Simulation summary

Q: What does r2SCAN give for Ge1 Pd2 Sb1 in Pmc2_1, #26 (on the lattice of Rh2GeSb)?
A: The computed E_gap is 0.00 eV.

Q: What does PBEsol give for S2 Se1 Sr6 Te3 in C2, #5 (on the lattice of Ca6SeTe3S2)?
A: The computed minimum vertical band gap is 1.712 eV.

Task: estimate the r2SCAN-L result for Cu1 P2 Si1 in P-4m2, #115.
Answer: ΔHf -0.19 eV/atom

Experimentally, In0.25Ga0.75As (alloy, F-43m) has a band gap of 1.18 eV (film, strained on GaAs, optical measurement).
Task: estimate the HSE06 result for InGa3As4 in R3m.
Answer: computed minimum vertical band gap 0.738 eV

Q: What does PBEsol give for dhcp Pd in P6_3/mmc, #194?
A: The minimum optical phonon frequency ω_min at the Γ point (imaginary modes negative) is 57.10 cm⁻¹.

Task: estimate the WC result for HfZrCu2 in P4mm.
Answer: ΔHf -0.16 eV/atom

Task: estimate the PET-MAD-S 1.6 (machine-learned potential) result for Cs2 F4 Zn1 in I4/mmm, #139.
Answer: bulk modulus B0 36 GPa

Experimentally, Au1 In1 Li2 (F-43m) has a volume of 16.90 Å³/atom (diffraction).
Task: estimate the HSE06 result for Au1 In1 Li2 in F-43m, #216.
Answer: average volume per atom 17.1 Å3/atom

Task: estimate the PBEsol result for SnCd3Te4 in I-42m (remark: doubtful: the cell is unstable against strain in DFT).
Answer: stiffness matrix element C11 43.44 GPa, stiffness matrix element C12 34.28 GPa, stiffness matrix element C13 33.77 GPa, stiffness matrix element C33 44.03 GPa and stiffness matrix element C44 -6.94 GPa

Task: estimate the HSE12s result for Ir1 O4 W1 in I4_1md, #109.
Answer: total magnetic moment per atom 0.17 μB per atom

Q: What does PET-OMat-S (machine-learned potential) give for Ga2Al3As4N in R3m (remark: doubtful: the cell is unstable against strain in DFT)?
A: The stiffness matrix element C11 is 59.21 GPa, the stiffness matrix element C12 is 108.3 GPa, the stiffness matrix element C13 is 37.16 GPa, the stiffness matrix element C33 is 161.5 GPa and the stiffness matrix element C44 is 29.76 GPa.

Q: What does r2SCAN+SOC give for Zr2Mo3Al in R-3m (on the lattice of Zr2V3Al)?
A: The density of states within about 0.2 eV of the Fermi energy is 0.739 states/eV per atom.

Task: estimate the PBEsol result for Ge1 Ni1 in Pmmn, #59 (on the lattice of NiSi) (remark: without LO-TO splitting).
Answer: highest optical phonon frequency at Γ 335 cm⁻¹

Q: What does r2SCAN+D3(BJ) give for B2 S3 in Cmc2_1, #36?
A: The static dielectric constant is 8.0.

Q: What does PBEsol give for V1 Zn1 in P2_1/m, #11?
A: The longitudinal wave velocity of the polycrystalline aggregate is 5.799 km/s, the transverse acoustic velocity vT in polycrystalline form is 3.066 km/s and the Debye temperature from elastic constants is 432.6 K.

Q: What does PBEsol give for HfNbPd4 in Pmmm?
A: The average volume per atom is 16.0 Å3/atom.